Computed values

Crystal  Symmetry  Case  experiment  Method  Remark  Result
Nb2 O5  No. 25  -1% equibiaxial strain in (010)  unstrained Nb2 O5 (C2/c): volume = 11.91 Å³/atom (diffraction)  PBEsol  -  V/N 12.1 Å3/atom
Mo1 P1  No. 194  uniaxial [1-100] strain of +3%, laterally clamped  -  r2SCAN  doubtful  electronic density of states at the Fermi level N(EF) 0.464 states/eV per atom
ordered Mg0.6Cd0.4O  No. 71  (001) biaxial strain, ε∥ = +3%, ε⊥ = 0  -  PBE0+D3(BJ)  doubtful: the step to a band edge, which was taken from another method's bands, may not hold here  calculated VBM–CBM gap 3.38 eV
ordered W0.75Mo0.25S2  No. 44  under uniaxial strain of -3% in the [100] direction  -  PET-MAD-S 1.6+D3(BJ) (machine-learned potential)  -  strain energy 12.85 meV per atom; σ (uniaxial, tension positive) -7.666 GPa
B6 Y1  No. 221  -  Debye temperature = 922 K  SevenNet-l3i5 (machine-learned potential)  -  vL (polycrystal) 8.037 km s⁻¹; shear sound speed (polycrystalline) 3.613 km s⁻¹; Debye temperature from elastic wave velocities 565.9 K
NbWCo4  P-6m2  +3.6% shear strain between [0001] and [1-100]  -  r2SCAN  doubtful  shortest W–neighbor distance in the first coordination shell 2.650 angstrom
Bi2 Ge2 Te5  No. 8  +1% equibiaxial strain in (100)  -  PBE  -  d_max from Te to its first coordination shell 3.484 angstrom; strain perpendicular to the (100) plane -0.503 %
Ga2 N3 Y1  No. 63  at the lattice parameters of YSc2N3  -  HSE06  -  calculated VBM–CBM gap 0.68 eV
MnCrGa2  Fm-3m  +2.25% shear strain between [110] and [001]  -  PBEsol  -  net spin moment 1.05 μ_B/atom
B2NP  P-6m2  on the lattice of B2NAs  -  rev-vdW-DF2  -  softest optical mode frequency at q = 0 (negative if unstable) 54.16 1/cm
As4 Co1 Mn1  No. 10  -2% equibiaxial strain in (001)  -  PBEsol  -  a-axis length 5.164 angstrom; length of lattice vector b 2.810 angstrom; cell length c 6.002 angstrom; ρ_calc 7.886 g/cc; average nearest-neighbour interatomic distance 2.334 angstrom; shortest As–neighbor distance in the first coordination shell 2.333 angstrom
Fe1 O3 P1  No. 12  -  -  rev-vdW-DF2  not the ground state  ΔEf -1.51 eV atom⁻¹